1. zinc-blende ZnSe: PBEsol directionally averaged hole effective mass (harmonic mean) 0.217 mₑ, polycrystalline shear modulus in the Voigt-Reuss-Hill approximation 28.82 GPa, VRH Young's modulus 75.39 GPa, elastic constant C11 89.38 GPa, elastic constant C12 53.51 GPa [observed: hole mass 0.6 m_e (zincblende), shear modulus 29.1 GPa, Young's modulus 71 GPa (298 K, Irtran 4), C11 85.9 GPa (295 K, ultrasonic pulse echo), C12 52.4 GPa (zinc blende)]
2. cubic zinc telluride: MS2 directionally averaged hole effective mass (harmonic mean) 0.212 mₑ [observed: hole mass 0.6 m_e (zinc blende, single value)]
3. cubic K3Sb [Fm-3m]: WC (remark: doubtful) directionally averaged hole effective mass (harmonic mean) 0.442 mₑ
4. zinc-blende gallium phosphide [F-43m]: PBE directionally averaged hole effective mass (harmonic mean) 0.213 mₑ [observed: hole mass 0.67 m_e (sphalerite)]
5. antifluorite Na2Se [Fm-3m]: PW91 directionally averaged hole effective mass (harmonic mean) 0.782 mₑ
6. zinc-blende AlAs [F-43m], -1.2% uniaxial strain along [110]: r²SCAN directionally averaged hole effective mass (harmonic mean) 0.287 mₑ, strain energy 1.281 meV atom⁻¹, uniaxial stress (tension positive) -1.465 GPa
7. InGaN2 [P3m1]: PBE directionally averaged hole effective mass (harmonic mean) 0.163 mₑ
8. TlCl (thallium(I) chloride) [Fm-3m]: r²SCAN directionally averaged hole effective mass (harmonic mean) 0.477 mₑ [observed: TlCl (Pm-3m): hole mass 0.98 m_e (along perpendicular to [100], polaron mass, X point, perpendicular to 100, cyclotron resonance)]
9. HgGa2Te4 (mercury gallium telluride) [I-4], keeping the HgIn2Te4 lattice: PBE directionally averaged hole effective mass (harmonic mean) 0.173 mₑ
10. 2H-tin disulfide, under biaxial strain of -1.5% in the (0001) plane, other dimensions fixed: LDA directionally averaged hole effective mass (harmonic mean) 0.622 mₑ, strain energy 5.620 meV atom⁻¹, half-trace of the in-plane stress tensor (compression negative) -2.895 GPa
11. ZnH2O2 [P-3m1]: PBE (remark: doubtful) directionally averaged hole effective mass (harmonic mean) 1.245 mₑ
12. Al3PAs2 [P3m1], biaxial ε_∥ = -2%, (10-10) plane: PBEsol directionally averaged hole effective mass (harmonic mean) 0.282 mₑ, strain energy 8.555 meV atom⁻¹, half-trace of the in-plane stress tensor (compression negative) -3.120 GPa
13. K4IF3 [Pm-3m]: PBE+D3(BJ) directionally averaged hole effective mass (harmonic mean) 1.481 mₑ, polycrystalline shear modulus in the Voigt-Reuss-Hill approximation 11.86 GPa, VRH Young's modulus 30.08 GPa, highest Γ-point phonon frequency of the simulation cell 262.3 cm⁻¹, Hill-averaged Poisson ratio 0.268, v_L (polycrystal) 3.878 km/s
14. K2PtBr4 (potassium tetrabromoplatinate(II)) [P4/mmm], biaxial ε_∥ = -1%, (001) plane: PBEsol (remark: doubtful) directionally averaged hole effective mass (harmonic mean) 3.238 mₑ
15. B1 lithium fluoride, biaxial ε_∥ = -0.5%, (111) plane: PBEsol (remark: doubtful) directionally averaged hole effective mass (harmonic mean) 2.291 mₑ
16. defect chalcopyrite zinc indium selenide: mBJ directionally averaged hole effective mass (harmonic mean) 0.403 mₑ
17. Al2PSb [P-4m2], at 2 GPa: SCAN directionally averaged hole effective mass (harmonic mean) 0.258 mₑ
18. LuNbO4 (lutetium niobate) [I41/amd]: PBEsol directionally averaged hole effective mass (harmonic mean) 1.449 mₑ, polycrystalline shear modulus in the Voigt-Reuss-Hill approximation 38.27 GPa, VRH Young's modulus 105.4 GPa, elastic constant C11 247.4 GPa, elastic constant C12 82.75 GPa
19. ordered Ge0.25Si0.75 [P3m1], -1.5% [0001] uniaxial strain: PBEsol (remark: doubtful: the gap is so narrow that the bands may be inverted) directionally averaged hole effective mass (harmonic mean) 0.204 mₑ
20. rutile tin dioxide [P42/mnm], at a pressure of 8 GPa: GLLB-SC directionally averaged hole effective mass (harmonic mean) 1.701 mₑ
21. cristobalite-like boron phosphate, biaxial ε_∥ = +2%, (100) plane: GLLB-SC directionally averaged hole effective mass (harmonic mean) 3.689 mₑ
22. Zn2CdSSe2 [I-4m2]: PBE+D4 directionally averaged hole effective mass (harmonic mean) 0.239 mₑ
23. tetragonal germania, at a pressure of 3 GPa: PBE directionally averaged hole effective mass (harmonic mean) 1.313 mₑ
24. 3C-silicon carbide [F-43m], biaxial ε_∥ = +4.5%, (110) plane: PBE directionally averaged hole effective mass (harmonic mean) 0.499 mₑ [observed: unstrained SiC (3C, F-43m): hole mass 0.45 m_e]